With rigid-ion Morse (force field), we obtain for GeSi3O8 (C2) (-2.25% biaxial strain in the (001) plane) a V/N of 13.7 Å³/atom.

With Stillinger-Weber (force field), we obtain for Hg6 S2 Se1 Te3 (P31m, no. 157) (-0.75% (10-10) biaxial strain) a V/N of 29.4 Å³/atom.

Calculations on Hg2STe (R3m) with MACE-MPA-0 (machine-learned potential) yield a V/N of 32.2 Å³/atom.

Experiment gives In (I4/mmm) a volume of 26.14 Å³/atom (diffraction). Calculations on bcc indium metal with DFT (PBE) yield a V/N of 27.7 Å³/atom.

With DFT (PBE), we obtain for Hf3 Mo1 N4 (Cmmm, no. 65) a V/N of 11.2 Å³/atom.

With PET-OMAD-S (machine-learned potential), we obtain for B1 Cu2 K1 N2 (I4/mmm, no. 139) a V/N of 11.6 Å³/atom.

With SevenNet-l3i5 (machine-learned potential), we obtain for Co1 Ga5 Lu1 (P4/mmm, no. 123) (-1% axial strain in the [001] direction) a V/N of 17.0 Å³/atom.

Calculations on Ge1 Mg1 O2 (P4mm, no. 99) with rev-vdW-DF2 yield a V/N of 15.3 Å³/atom.

Measurements on unstrained LaCuOS (P4/nmm) find a volume of 17.00 Å³/atom (diffraction). With DFT (PBEsol), we obtain for lanthanum copper oxysulfide (P4/nmm, no. 129) (+1% (001) biaxial strain) a V/N of 16.4 Å³/atom.

Calculations on Tm5Co2Bi (I4/mcm) with DFT (PBE) yield a V/N of 24.2 Å³/atom.

With DFT (PBEsol), we obtain for SbMnO3 (P63/mmc) a V/N of 12.7 Å³/atom.

With GFN1-xTB (tight binding), we obtain for ordered In0.75Al0.25N (R3m, no. 160) a V/N of 16.1 Å³/atom.

In experiments on K2MnS2 (Ibam), the volume is 27.06 Å³/atom (diffraction). Calculations on K2MnS2 (Ibam) with MACE-MPA-0 (machine-learned potential) (remark: not the ground state) yield a V/N of 28.1 Å³/atom.

With DFT (PBEsol), we obtain for Sn2ZrTiO6 (P4/mmm) (at 12 GPa) a V/N of 12.3 Å³/atom.

Calculations on Al1 Ga1 O6 Sc2 (P-6m2, no. 187) (under 16 GPa) with SevenNet-l3i5 (machine-learned potential) yield a V/N of 10.2 Å³/atom.

Calculations on Co2 Pd1 Ru1 Si8 (Pmmm, no. 47) (under 4 GPa) with DFT (PBEsol) yield a V/N of 13.5 Å³/atom.

Calculations on ordered Mg0.5Zn0.5Se (P3m1, no. 156) (+0.5% axial strain in the [1-100] direction) with DFT (PBE) yield a V/N of 25.3 Å³/atom.

With DFT (PBE), we obtain for K1 O6 Sc1 Zr2 (Amm2, no. 38) a V/N of 14.4 Å³/atom.

Experimentally, unstrained AlF3 (R-3c) has a volume of 10.92 Å³/atom (diffraction). Calculations on ReO3-type aluminum trifluoride (-2% (001) biaxial strain) with WC yield a V/N of 11.5 Å³/atom.

Calculations on In3 Pd8 Sb1 (P-6m2, no. 187) with DFT (PBE) yield a V/N of 17.2 Å³/atom.

Experiment gives unstrained Pd (Fm-3m) a volume of 14.75 Å³/atom (diffraction). With DFT (PBE), we obtain for palladium (Fm-3m, no. 225) (-3% (110) biaxial strain) a V/N of 15.1 Å³/atom.

With r2SCAN meta-GGA, we obtain for Hf1 N6 Ti3 Zr2 (Cm, no. 8) (-3% (001) biaxial strain) a V/N of 10.3 Å³/atom.

With r2SCAN meta-GGA, we obtain for Ru2 Ta1 Ti1 (P4/mmm, no. 123) (under 8 GPa) a V/N of 14.6 Å³/atom.

With MACE-MPA-0 (machine-learned potential), we obtain for Al1 Ga1 In2 Se6 (R3, no. 146) a V/N of 23.9 Å³/atom.